Rb2NaCrF6 (Fm-3m): theory against experiment

### Lattice constant a
| source | value | notes |
|---|---|---|
| lab | 8.418 Å | diffraction |
| PBE | 8.562 Å | calculated |
| r²SCAN | 8.393 Å | calculated |
| PBE+U | 8.592 Å | calculated |
| HSE06 | 8.477 Å | calculated |

### Volume
| source | value | notes |
|---|---|---|
| lab | 14.91 Å³/atom | diffraction |
| SevenNet-0 (machine-learned potential) | 15.85 Å³/atom | calculated |
| SevenNet-l3i5 (machine-learned potential) | 15.78 Å³/atom | calculated |
| r²SCAN | 14.77 Å³/atom | calculated |
| PBE+U | 15.86 Å³/atom | calculated |
| PBEsol | 14.79 Å³/atom | calculated |
| HSE06 | 15.23 Å³/atom | calculated |
| r2SCAN+rVV10 | 14.46 Å³/atom | calculated |
| PBE | 15.69 Å³/atom | calculated |
| r2SCAN+U | 14.8 Å³/atom | calculated |